rock-salt KBr (Fm-3m), at 4 GPa
functional: DFT-r2SCAN
volume: 30.6 Å³/atom
measured: KBr (Fm-3m) at ambient pressure: volume 35.69 Å³/atom (diffraction)

ThSbTe (No. 129)
functional: DFT-PBEsol
volume: 28.9 Å³/atom

TaWAl10 (P312)
functional: EAM (force field)
volume: 16.8 Å³/atom

lanthanum tantalum oxide LaTaO4 (No. 115)
functional: DFT (LDA)
volume: 12.0 Å³/atom
measured: LaTaO4 (Cmc21): volume 13.61 Å³/atom (diffraction)

LiMg2Tl intermetallic (No. 225)
functional: LAK
volume: 21.2 Å³/atom
measured: volume 19.97 Å³/atom (diffraction)

HfNbO4 (P-4m2)
functional: BLYP
volume: 11.5 Å³/atom

calcium magnesium manganese oxide CaMgMnO4 (No. 42)
functional: SevenNet-l3i5 (machine-learned potential)
volume: 11.4 Å³/atom

ThCr2Si2-type Co2LaP2, without spin polarization
functional: DFT-PBE
volume: 16.1 Å³/atom

yttrium lead tantalum oxide YPb2TaO6 (No. 38), [010] axis strained uniaxially by +4.5%
functional: DFT-PBE
volume: 16.6 Å³/atom

TaPt3S6Se2 (P2/m), -1% biaxial strain in the (100) plane
functional: PBE+D3(BJ)
volume: 18.8 Å³/atom

Mg3Zr3Tl2 (Amm2)
functional: MACE-MPA-0 (machine-learned potential)
volume: 22.6 Å³/atom

Pb7S4Se3 (No. 166), [11-20] axis strained uniaxially by -2%
functional: SevenNet-0 (machine-learned potential)
volume: 28.2 Å³/atom

HfTi3N2 (Amm2), +0.5% uniaxial strain along [010]
functional: RPBE
volume: 13.6 Å³/atom

scandium indium gallium nitride Sc3InGa2N6 (No. 8), ε_biax = +1.5% in the (001) plane
functional: MACE-MPA-0 (machine-learned potential)
volume: 11.2 Å³/atom

In2O3 (C2/m)
functional: MACE-MPA-0 (machine-learned potential)
volume: 13.7 Å³/atom
measured: In2O3 (R-3c): volume 12.61 Å³/atom (diffraction)

vanadium rhenium oxide VReO4 (No. 63)
functional: PBE+U
volume: 10.9 Å³/atom

Ta2NbWAl12 (Pmmm), at 5 GPa
functional: PET-MAD-S 1.6 (machine-learned potential)
volume: 14.9 Å³/atom

Co3V3AsP (No. 5)
functional: DFT-PBE
volume: 12.3 Å³/atom

potassium rubidium cadmium oxide KRbCd2O3 (No. 166), under 3 GPa pressure
functional: DFT (LDA)
volume: 21.0 Å³/atom

W3Ni2Al4 intermetallic (No. 21), under 2.5 GPa pressure
functional: DFT-PBEsol
volume: 13.9 Å³/atom

GeSi2O6 (No. 5), [100] axis strained uniaxially by -1%
functional: PET-MAD-S 1.6 (machine-learned potential)
volume: 12.9 Å³/atom

rhombohedral V2O3
functional: DFT (LDA)
volume: 9.1 Å³/atom
measured: volume 9.91 Å³/atom (diffraction)

β-Zr (Im-3m)
functional: SCAN
volume: 22.7 Å³/atom
measured: volume 23.72 Å³/atom (diffraction)

sodium lithium mercury telluride NaLiHgTe2 (No. 115)
functional: DFT-PBEsol
volume: 30.1 Å³/atom

TaW2Mo3C6 (P3m1)
functional: DFT-r2SCAN
volume: 10.6 Å³/atom

SnHf3O8 (P3m1)
functional: SevenNet-l3i5 (machine-learned potential)
volume: 30.3 Å³/atom

AlSn intermetallic (No. 194)
functional: DFT-PBE
volume: 24.2 Å³/atom

vanadium oxide V2O5 (No. 139), under 5 GPa pressure
functional: SevenNet-l3i5 (machine-learned potential)
volume: 15.5 Å³/atom
measured: V2O5 (Pmmn) at ambient pressure: volume 12.65 Å³/atom (diffraction)

Pd5Al3 intermetallic (No. 55), ε_biax = +1.5% in the (010) plane
functional: MEAM (force field)
volume: 13.8 Å³/atom

mercury gallium aluminum oxide Hg2GaAlO4 (No. 164)
functional: DFT-PBE
volume: 13.0 Å³/atom

lead gallium aluminum telluride PbGaAlTe4 (No. 23)
functional: DFT-PBE
volume: 32.9 Å³/atom

Sn2Si3Ge5 (I-4m2), +1.2% biaxial strain in the (001) plane
functional: GFN1-xTB (tight binding)
volume: 25.1 Å³/atom